{"compound": "orthorhombic GeNNaO(100)", "space_group": "Pca2₁, #29", "system": "d_slab = 11.2 Å", "method": "PBEsol", "calculated E_g (direct) [eV]": 2.317}
{"compound": "wurtzite MgTe(11-20)", "system": "d_slab = 11.4 Å", "expt.": "bulk MgTe (β, wurtzite, P63mc): band gap = 3.49 eV (direct)", "method": "LDA", "calculated E_g (direct) [eV]": 2.488}
{"compound": "trigonal ordered In₀.₅Al₀.₅As(11-20)", "space_group": "P3m1, #156", "system": "d_slab = 6.2 Å", "method": "LDA", "calculated E_g (direct) [eV]": 1.260}
{"compound": "trigonal AsB₆N₃P₂(10-10)", "space_group": "P31m, #157", "system": "d_slab = 13.0 Å", "method": "HSE06@PBE", "calculated E_g (direct) [eV]": 0.691}
{"compound": "trigonal AsIn₃P₂(11-20)", "space_group": "P3m1, #156", "system": "d_slab = 8.3 Å", "method": "PBE+D3", "calculated E_g (direct) [eV]": 1.220}
{"compound": "rhombohedral ordered Mg₀.₇₅Zn₀.₂₅S(11-20)", "space_group": "R-3m, #166", "system": "d_slab = 5.5 Å", "method": "PBEsol", "calculated E_g (direct) [eV]": 0.453}
{"compound": "monoclinic ordered MoTe₁.₅S₀.₅", "space_group": "Cm, #8", "method": "HSE06@PBE", "calculated E_g (direct) [eV]": 1.356}
{"compound": "trigonal ordered Sc₀.₅In₀.₅N(11-20)", "space_group": "P3m1, #156", "system": "d_slab = 5.3 Å", "method": "HSEsol", "calculated E_g (direct) [eV]": 2.104}
{"compound": "O₃Sc₂", "system": "thin film exposing the (0001) face, thickness: approx. 7 Å", "method": "PBE", "calculated E_g (direct) [eV]": 5.000}
{"compound": "ZnSnO3", "space_group": "C2/m", "expt.": "ZnSnO3 (R-3): band gap = 3.7 eV (powder, optical absorption)", "method": "PBE", "calculated E_g (direct) [eV]": 0.487}
{"compound": "hexagonal CHf(0001)", "space_group": "P6₃/mmc, #194", "system": "d_slab = 7.0 Å", "method": "PBEsol", "calculated E_g (direct) [eV]": 0.909}
{"compound": "monoclinic ordered WS₁.₅Se₀.₅", "space_group": "Cm, #8", "system": "nanosheet, 3 monolayers", "method": "r2SCAN+rVV10", "calculated E_g (direct) [eV]": 1.033}